Calculated properties

compound & symmetry & case & theory & remark & result & measured \\
\hline
B2NP & Amm2, No. 38 & - & r²SCAN+D3(BJ) & doubtful & reciprocal of the direction-averaged inverse hole effective mass 0.450 m0 & - \\
WMo3S5Se3 & Cm, No. 8 & -1.5% biaxial strain in the (100) plane & PBE+D3(BJ) & - & volume per atom 17.8 Å³ per atom & - \\
AlGa2As3 & P3m1, No. 156 & - & GGA-PBEsol & - & transverse elastic wave velocity in the polycrystal 2.969 km/s; elastic-constant Debye temperature TD 346.2 K & - \\
WRu2Co & P4/mmm, No. 123 & - & GGA-PBE & - & DOS near EF (about ±0.2 eV) 0.859 states/eV per atom; average electron speed at the Fermi level 3.875 10⁵ m/s; Hill-averaged shear modulus GH 161.1 GPa; VRH Young's modulus 409.6 GPa; stiffness matrix element C11 450.4 GPa; stiffness matrix element C12 197.7 GPa & - \\
GeHg2SnO5 & P3m1, No. 156 & at 1.5 GPa & r²SCAN+rVV10 & - & DOS near EF (about ±0.2 eV) 0.157 states/eV per atom & - \\
NaSr2AsCl2 & P-6m2, No. 187 & - & MACE-MPA-0 (machine-learned potential) & without LO-TO splitting & maximum zone-center phonon frequency (no LO-TO splitting) 203 cm^-1 & - \\
thallous bromide & - & 2D sheet, +0.8% biaxial strain in its plane & PET-OMAD-S (machine-learned potential) & - & wavenumber of the lowest-lying optical phonon at the Brillouin zone centre (negative if imaginary) 20.15 cm^-1 & - \\
alpha-GeTe & R3m & +1.6% biaxial strain in the (0001) plane, other dimensions held & GGA-PBEsol & without LO-TO splitting & maximum zone-center phonon frequency (no LO-TO splitting) 121 cm^-1 & unstrained GeTe (rhombohedral, R3m): highest zone-centre phonon = 122 cm⁻¹ (A1 mode, Raman) \\
α-MgCl2 & R-3m & - & PET-OMAD-S+D3(BJ) (machine-learned potential) & - & volume per atom 21.0 Å³ per atom & volume = 21.88 Å³/atom (diffraction) \\
AlB7N8 & Cmm2 & - & PBE+D3(BJ) & - & cell parameter a 5.187 angstrom; lattice parameter b 12.94 angstrom; unit-cell edge length c 4.479 angstrom; density 2.372 g/cc; mean nearest-neighbour (NN) spacing 1.471 angstrom; shortest Al–neighbor distance in the first coordination shell 1.688 angstrom & - \\
β-gallium(III) nitride & - & +1.2% biaxial strain in the (001) plane & PBE+D3(BJ)-ATM & - & strain energy per atom 2.530 meV atom⁻¹; average in-plane stress (tensile positive) 2.890 GPa & - \\
InAl2P3 & P3m1, No. 156 & -1% uniaxial strain along [1-100] & GGA-PBE & - & wavenumber of the lowest-lying optical phonon at the Brillouin zone centre (negative if imaginary) 64.87 cm^-1; relative permittivity εr (electronic contribution, averaged over directions) 8.917; n_avg (long-wavelength limit, mean over directions) 2.986 & - \\
monoclinic AlGaO3 & - & - & GGA-PBE & - & volume per atom 10.2 Å³ per atom & - \\
MoReS2Se2 & P-6m2, No. 187 & - & PBE+D3(BJ) & - & heat of formation -0.56 eV per atom & - \\
PbFe2HfO6 & R3, No. 146 & - & PBE+U & - & net magnetic moment μ 0.00 μB/atom & - \\
MgZn4SeTe4 & Imm2, No. 44 & +2.4% uniaxial strain along [001] & PET-MAD-S 1.6+D3(BJ) (machine-learned potential) & - & strain energy per atom 2.093 meV atom⁻¹; uniaxial normal stress (compression negative) 1.021 GPa & - \\
IrNiGeSi & Pm, No. 6 & - & SCAN & - & computed VBM–CBM gap 0.00 eV & - \\
WTeO6 & R-3, No. 148 & +3% biaxial strain in the (0001) plane & GGA-PBE & - & volume per atom 13.4 Å³ per atom & - \\
Sn2GeSi3N8 & C2, No. 5 & +0.8% biaxial strain in the (001) plane & GGA-PBE & - & volume per atom 11.9 Å³ per atom & - \\
aluminium tantalate & I-4m2, No. 119 & -2% biaxial strain in the (001) plane & GGA-PBE & - & strain perpendicular to the (001) plane 2.418 % & - \\
La3VO7 & Cmcm & - & r²SCAN & - & computed Eg sampled on the k-grid (possibly larger than the full-zone gap, set to 0 when less than 0.1 eV) 1.78 eV & - \\
sarcopside-type Ni3P2O8 & - & +3% uniaxial strain along [010], other dimensions held & GGA-PBEsol & doubtful & electron effective mass m* 3.45 m0 & - \\
inverse perovskite Lu3InN & - & - & GGA-PBE & - & heat of formation -1.02 eV per atom & - \\
Hf4S5Se3 & Cm & - & GGA-PBEsol & - & density 6.690 g/cc; mean nearest-neighbour (NN) spacing 2.556 angstrom; cell parameter a 12.60 angstrom; lattice parameter b 7.295 angstrom; unit-cell edge length c 7.331 angstrom; β angle of the conventional unit cell 125.0 deg & - \\
ZrCo6Ge3Si3 & P-6m2, No. 187 & +1.6% uniaxial strain along [1-100], other dimensions held & LAK & - & DOS near EF (about ±0.4 eV) 0.508 states/eV per atom & - \\
CSi2O6 & C2 & - & GW (G0W0@PBE) & - & computed smallest direct gap 9.186 eV & - \\
aluminium antimonide & F-43m, No. 216 & - & GGA-PBEsol & - & Poisson's ratio from the Hill-averaged bulk and shear moduli 0.271; calculated Vickers hardness (empirical relation) 4.404 GPa; isotropic aggregate VP 4.680 km/s; transverse elastic wave velocity in the polycrystal 2.625 km/s; elastic-constant Debye temperature TD 282.5 K & Poisson's ratio = 0.268 (isotropic average of measured elastic constants), Knoop hardness = 4 GPa, longitudinal speed of sound = 4.91 km/s, transverse speed of sound = 2.84 km/s, Debye temperature = 292 K (zincblende, 300 K) \\
YTiSi & P4/nmm, No. 129 & - & GGA-PBE & without LO-TO splitting & maximum zone-center phonon frequency (no LO-TO splitting) 292 cm^-1 & - \\
Mg2Cd2S3Se & Cmmm, No. 65 & +2% biaxial strain in the (010) plane, other dimensions held & GGA-PBE & - & wavenumber of the lowest-lying optical phonon at the Brillouin zone centre (negative if imaginary) -79.43 cm^-1 & - \\
TaNbC2 & P-6, No. 174 & - & PET-OMat-S (machine-learned potential) & - & volume per atom 12.3 Å³ per atom & - \\
manganese diiodide & - & 2D sheet & GGA-PBE & - & mean in-plane stiffness (2D Young's modulus) 26.75 N/m; highest spin magnetic moment among all atomic sites 4.277 Bohr magnetons & - \\
PtAgCuAl & Pmmm, No. 47 & -1% uniaxial strain along [010] & MACE-MPA-0 (machine-learned potential) & - & strain energy per atom 0.368 meV atom⁻¹; uniaxial normal stress (compression negative) -0.785 GPa & - \\